First-principles data

Compound	Space group	measured	Theory	Result
PdK$_{2}$C$_{2}$	P$\bar{3}$m1, No. 164	smallest direct gap = 2.55 eV (powder, diffuse reflectance), optical gap = 2.55 eV (at the absorption edge's inflection point, at an unstated temperature, by diffuse reflectance, on a powder)	HSE	calculated minimum direct energy gap 2.31 eV; calculated SOC-corrected band gap 2.20 eV
LaWBO6	P21	-	HSE	calculated minimum direct energy gap 5.74 eV; calculated SOC-corrected band gap 5.38 eV
tetragonal hafnium oxide	-	HfO2 (monoclinic, P21/c): band gap = 5.7 eV; HfO2 (phase not stated): smallest direct gap = 5.9 eV	HSE	calculated minimum direct energy gap 6.45 eV; calculated SOC-corrected band gap 6.37 eV
Mo$_{5}$Tl$_{4}$O$_{17}$	P$\bar{1}$, No. 2	-	HSE	calculated minimum direct energy gap 3.31 eV; calculated SOC-corrected band gap 3.24 eV
zinc blende cadmium selenide	F$\bar{4}$3m, No. 216	band gap = 1.7 eV (sphalerite, 300 K, direct)	GGA-PBEsol	calculated minimum direct energy gap 0.48 eV
ZnCu$_{2}$GeTe$_{2}$S$_{2}$	C2, No. 5	-	HSE	calculated minimum direct energy gap 1.10 eV; calculated SOC-corrected band gap 0.97 eV; calculated density 5.27 g cm⁻³; energy relative to competing phases 66 meV atom⁻¹
tetraindium tritelluride	Pnnm, No. 58	band gap = 0.46 eV, band gap = 0.48 eV (In4Se3 type, orthorhombic, direct)	HSE	calculated minimum direct energy gap 0.48 eV; calculated SOC-corrected band gap 0.44 eV
Sr2LaGaO5	Fmmm	-	HSE	calculated minimum direct energy gap 5.06 eV; calculated SOC-corrected band gap 5.04 eV; calculated density 5.84 g cm⁻³; energy relative to competing phases 25 meV atom⁻¹